Crystal & Space group & Case & Method & Remark & Result & lab value \\
\hline
rhombohedral Nb₃Mo₄ & R3m & neutral vacant niobium site (site 2 of 3), Mo-rich environment, 28 atoms per supercell & DFT (PBEsol) & doubtful & formation energy 3.4 eV & - \\
orthorhombic TiCoSn & Pnma & - & SevenNet-l3i5 (machine-learned potential) & without LO-TO splitting & highest zone-center phonon frequency 268 cm⁻¹ & - \\
trigonal Nb₃TeI₇ & P3m1 & isolated sheet, 2-layer-thick film & TM & doubtful: the gap is so narrow that the bands may be crossed or inverted & theoretical band gap 0.1 eV & - \\
cubic KCdF3 & Pm-3m & - & DFT (PBEsol) & - & volume 17 Å³ per atom & KCdF3 (Pnma): volume = 16.13 Å³/atom (diffraction) \\
monoclinic CdZn₇S₆Se₂ & Cm & arsenic dopant on a sulfur site (site 1 of 6), 1 out of 12 & HSE06 hybrid DFT & - & theoretical gap between filled and empty levels 0.000 eV & - \\
monoclinic Ga₄BNP₄ & Cm & (010) face, 3.6 Å thin film & HSE06 hybrid DFT & - & theoretical smallest direct gap 2.633 eV & - \\
monoclinic RuRh₄ & C2/m & neutral ruthenium antisite on the rhodium site, 30-site supercell & N12 & - & density of states within about 0.4 eV of the Fermi level 1.271 states/eV per atom & - \\
hexagonal VPdS₂ & P6̄m2 & - & DFT (PBEsol) & - & bulk modulus 131 GPa & - \\
rhombohedral Hf₄NbCN₄ & R3m & neutral vacant hafnium site (site 2 of 4), 30-atom host supercell, chemical potentials taken from the elemental phases & DFT-LDA & doubtful: it includes the strain energy of another functional's geometry & formation energy 4.8 eV & - \\
L12 HfIr₃ & - & - & revTPSS & doubtful & density of states within about 0.4 eV of the Fermi level 0.706 states/eV per atom & - \\
hexagonal PdNi₅ & P6̄m2 & (112̄0) face, 6.3 Å thin film & N12 & - & net magnetic moment 0.6 μB per atom & - \\
monoclinic Ca₂N₂S & C2/c & - & DFT (PBEsol) & - & density of states within about 0.2 eV of the Fermi level 0.499 states/eV per atom & - \\
hexagonal tantalum arsenide & P6₃/mmc & (101̄0) face, 17.3 Å thin film & DFT (PBEsol) & - & surface energy 1.8 J/m² & - \\
rhombohedral TaNi₃ & R3̄m & (0001) face, 19.2 Å thin film & r2SCAN meta-GGA & - & work function 5.0 eV & - \\
tetragonal Sc₇InN₈ & P4/mmm & - & r2SCANh & - & theoretical widest gap near the Fermi level 1.097 eV; theoretical gap between filled and empty levels 1.097 eV & - \\
Ag2InBS4 & I-4 & - & r2SCAN+D4 & - & hole mass (harmonic mean over directions) 0.770 m_e & - \\
orthorhombic In₂MnTeO₈ & Cmmm & - & HSE06 hybrid DFT & - & theoretical widest gap near the Fermi level 2.222 eV; theoretical gap between filled and empty levels 2.222 eV; largest spin moment on one atom 2.770 μB & - \\
hexagonal Sc₃Rh₂In₃ & P6̄2m & (101̄0) face, 19.2 Å thin film & HISS & - & theoretical band gap 0.0 eV & - \\
monoclinic MnPdO₄ & P2₁/c & neutral vacant palladium site, 36-site supercell & r2SCAN meta-GGA & doubtful: the moment doesn't fit the electron count, so bands are partly filled on this k-mesh & theoretical gap between filled and empty levels 0.000 eV & - \\
BaFe2H6 & - & (10-11) film, about 9 Å thick (on the ordered crystal's own axes) & r2SCAN meta-GGA & - & net magnetic moment 0.6 μB per atom & - \\
orthorhombic Mg₂Rh₃In & Cmmm & - & r2SCAN+rVV10 & - & density of states within about 0.4 eV of the Fermi level 0.458 states/eV per atom & - \\
hexagonal BaPdAg & P6̄m2 & platinum dopant on a silver site, 1 out of 12 & BEEF-vdW & - & density of states within about 0.4 eV of the Fermi level 0.375 states/eV per atom & - \\
alpha-nickel molybdate & - & tungsten dopant on a molybdenum site (site 1 of 2), doped with 12.5% tungsten & HSE06 hybrid DFT & - & theoretical widest gap near the Fermi level 4.220 eV; theoretical gap between filled and empty levels 4.220 eV; net spin moment of the cell 16 μB; largest spin moment on one atom 1.745 μB & undoped NiMoO4 (C2/m): optical gap = 2.81 eV (powder, UV-Vis diffuse reflectance) \\
hexagonal titanium ditelluride & P6₃mc & arsenic dopant on a tellurium site (site 1 of 2), 1 out of 16 & HSE06+D3(BJ) & - & substitution energy 0.8 eV & - \\